Ti$_{2}$Nb$_{2}$CN$_{3}$ (C2/m, No. 12) was studied in PET-OMat-S (machine-learned potential), where its volume equals 10.5 Å³ per atom.
Within PBEsol, the (11$\bar{2}$0) facet of In$_{3}$AlN$_{4}$ (indium aluminum nitride) (R$\bar{3}$m, No. 166) (8.0 Å thin film) is found to have a work function of 4.49 eV.
Within SCAN, Be$_{2}$GeSiAs$_{4}$ (I$\bar{4}$, No. 82) is found to have a formation energy of -0.27 eV per atom.
intermetallic Sc$_{3}$HfPd$_{4}$ (11$\bar{2}$0) (R$\bar{3}$m, No. 166) (11.6 Å thin film) was studied in PBEsol, where its density of states within about 0.2 eV of the Fermi level equals 0.765 states/eV per atom.
The (100) surface of Hf2AgZn2 (P4/mbm) (10.0 Å film) was studied in r2SCAN, where its surface energy equals 2.05 J/m².
A neutral H interstitial in Cs2BeO2 (C2/m) (30-atom cell) was studied in LDA (remark: doubtful), where its net spin moment of the cell equals 0.000 μB and its largest spin moment on one atom equals 0.000 μB.
The (010) facet of InGaP$_{2}$ (indium gallium phosphide) (Pmc2$_{1}$, No. 26) (13.9 Å thin film) was studied in GW (G0W0@r²SCAN), where its theoretical smallest direct gap equals 2.231 eV. In the lab, bulk Ga0.5In0.5P (alloy, F-43m) shows a band gap of 1.98 eV.
BaHOBr (010) (Pnma, No. 62) (8.6 Å thin film) was studied in r2SCAN, where its ionization potential equals 6.48 eV.
Within HSE06, the $\mathrm{Ti_{Ag}}$ defect in silver gallium telluride (AgGaTe$_{2}$) (I$\bar{4}$2d, No. 122) (1/8 substitution) (remark: doubtful) is found to have a net spin moment of the cell of 0.247 μB and a largest spin moment on one atom of 0.022 μB.
Within PBEsol, the (10$\bar{1}$0) facet of Y$_{6}$GaAs$_{2}$ (yttrium gallium arsenide) (P$\bar{6}$2m, No. 189) (20.3 Å thin film) is found to have a work function of 2.97 eV.
Within rVV10, purple gold (AuAl$_{2}$) (remark: doubtful) is found to have a density of states within about 0.4 eV of the Fermi level of 0.342 states/eV per atom.
Within r2SCAN, the (100) surface of RhSbO4 (I41md) (9.8 Å film) is found to have a work function of 6.25 eV.
The $\mathrm{Y_{La}}$ defect in LaRuSi$_{2}$ (lanthanum ruthenium silicide) (P2$_{1}$/m, No. 11) (1/8 substitution) was studied in rev-vdW-DF2 (remark: doubtful: it includes the strain energy of another functional's geometry), where its substitution energy equals -0.02 eV.
The $\mathrm{Cd_{Si}}$ defect in orthorhombic platinum silicide (1/16 substitution) was studied in MACE-MPA-0 (machine-learned potential), where its substitution energy equals 0.88 eV.
Pt substituting for Ir in Mg3ZrIr4 (P4/mmm) (1 in 16) was studied in HSE06, where its substitution energy equals -0.98 eV.
Within PET-OMat-S (machine-learned potential), MgCuAs (P63mc) is found to have a lowest optical phonon at the zone centre (negative if imaginary) of 91.58 cm⁻¹.
Within PET-OMat-S (machine-learned potential), a neutral Zn-on-Sb antisite in Zn3SbI3 (Pm) (28-atom cell, from the pure elements) is found to have a formation energy of 1.83 eV.
Within HSE06, InTeS$_{2}$ (R$\bar{3}$m, No. 166) (remark: doubtful: it includes the strain energy of another functional's geometry) is found to have a formation energy of -0.29 eV per atom.
In$_{2}$FeCo$_{9}$N$_{3}$ (indium iron cobalt nitride) (P$\bar{3}$m1, No. 164) was studied in r2SCAN, where its net magnetic moment equals 0.98 μB per atom.
intermetallic YAu (100) (Cmcm, No. 63) (5.5 Å thin film) was studied in HSE06, where its work function equals 3.39 eV.
Within LDA, the (10$\bar{1}$0) facet of Sc$_{2}$InN (scandium indium nitride) (P6$_{3}$/mmc, No. 194) (8.4 Å thin film) is found to have a work function of 3.07 eV.
Within HSE06, the $\mathrm{In_{Sb}}^{0}$ defect (site 3 of 6) in InAl$_{2}$Sb$_{3}$ (indium aluminum antimonide) (Pm, No. 6) (periodic cell with 48 atoms) is found to have a theoretical widest gap near the Fermi level of 1.046 eV.
Ni substituting for Ir in IrAg2CuAl4 (P3m1) (1 in 4) was studied in r2SCAN, where its density of states within about 0.4 eV of the Fermi level equals 0.222 states/eV per atom.
Within DD-r²SCANH, the $\mathrm{Pb_{Ni}}$ defect in nickel oxide (NiO) (R$\bar{3}$m, No. 166) (1/14 substitution) is found to have a theoretical widest gap near the Fermi level of 1.980 eV, a theoretical gap between filled and empty levels of 1.980 eV, a net spin moment of the cell of 2 μB and a largest spin moment on one atom of 1.635 μB. When undoped NiO (R-3m) is measured, the band gap is 4.0 eV (powder, O K-edge x-ray emission and absorption).
Within r2SCAN, the (100) facet of CsKS (cesium potassium sulfide) (P4/nmm, No. 129) (12.6 Å thin film) is found to have a surface energy of 0.28 J/m².
Within r2SCAN, intermetallic V$_{2}$WCr$_{3}$ (Cmmm, No. 65) is found to have a volume of 12.7 Å³ per atom.
V$_{10}$Ge$_{7}$ (vanadium germanide) (P$\bar{3}$1m, No. 162) was studied in PBEsol, where its density of states within about 0.4 eV of the Fermi level equals 0.791 states/eV per atom, its shear modulus (Hill average) equals 104.0 GPa, its Young's modulus (Hill average) equals 262.7 GPa, its elastic constant C11 equals 344.0 GPa, its elastic constant C12 equals 117.3 GPa and its elastic constant C13 equals 99.57 GPa.
intermetallic Cu$_{8}$Al$_{3}$ (100) (C2/m, No. 12) (8.0 Å thin film) was studied in vdW-DF3-opt2 (remark: doubtful), where its density of states within about 0.2 eV of the Fermi level equals 0.358 states/eV per atom.
Within PBEsol, the (10$\bar{1}$0) facet of Cs$_{2}$SrMnBr$_{6}$ (cesium strontium manganese bromide) (P$\bar{3}$m1, No. 164) (6.7 Å thin film) is found to have a surface energy of 0.08 J/m².
intermetallic Pd$_{3}$Au$_{4}$Bi (I4/mmm, No. 139) was studied in r2SCAN, where its density of states within about 0.4 eV of the Fermi level equals 0.445 states/eV per atom.
The (010) facet of K$_{2}$AuAgO$_{4}$ (potassium gold silver oxide) (Amm2, No. 38) (8.6 Å thin film) was studied in HSEsol, where its ionization potential equals 4.89 eV.
Within PBEsol, the (101) surface of ScAlN2 (P4/nmm) (11.5 Å film) is found to have an electron affinity of 2.89 eV.